DFT results

Within r2SCAN, a neutral vacancy on the oxygen sublattice (V(O)) in Aurivillius-phase Bi2W2O9 (space group Pbcn) is found to have a net moment change per monovacancy (ΔM_vac) of 0.00 Bohr magnetons.

CaSc7Hf16N16 (space group Fmmm) was studied in r2SCAN, where its B_0 equals 169 GPa.

Within r2SCAN, the (001) facet of Mg16Ti7GeO32 (space group C2) (remark: may be polar) is found to have a surface energy of 2.01 J/m^2.

Within HSE06, MgGa2GeN4 (space group I-42m) is found to have a calculated lowest direct bandgap of 3.45 eV, a calculated fundamental gap including spin–orbit effects of 3.44 eV, a crystallographic density D_x of 5.27 g/cm³ and an energy above the convex hull of competing phases of 26 meV atom⁻¹.

CuAlCl4 (space group P-42c) was studied in HSE06, where its calculated lowest direct bandgap equals 4.63 eV. In experiments on it, the optical gap is 4.3 eV (powder, diffuse reflectance edge).

Within r2SCAN, CaAuIn (space group Pnma) is found to have a net magnetic moment μ of 0.00 Bohr magnetons per atom.

Y24Al7OsO48 (space group Cm) was studied in PBE0, where its formation energy from the elements equals -3.49 eV/atom.

BaIn2P2 (space group P21/m) was studied in r²SCAN+rVV10, where its crystallographic density D_x equals 5.23 g/cm³, its energy above the convex hull of competing phases equals -15 meV atom⁻¹ and its cohesive energy (E_coh) equals 3.69 eV/atom.

Within r²SCAN+U, Ag2NiAlF7 weberite is found to have a maximum atomic magnetic moment μ_max of 1.76 Bohr magnetons, a magnetization of 0.00 T and a ferromagnetic stabilization energy relative to the lowest competing magnetic order of -5 meV per magnetic atom. In the lab, Ag2NiAlF7 (Imma) shows a saturation moment per atom of 0.00755 μB (spontaneous moment, extrapolated to 0 K, magnetisation).

Within r2SCAN, the (100) facet of La2Cu9In3 (space group Pnnm) is found to have a WF of 3.74 eV.

The (111) facet of Cs2P3 (space group Fmmm) was studied in r²SCAN+rVV10, where its IP equals 2.57 eV.

The (40-1) facet of Cr3Ni7 (space group C2/m) was studied in r2SCAN, where its WF equals 4.21 eV.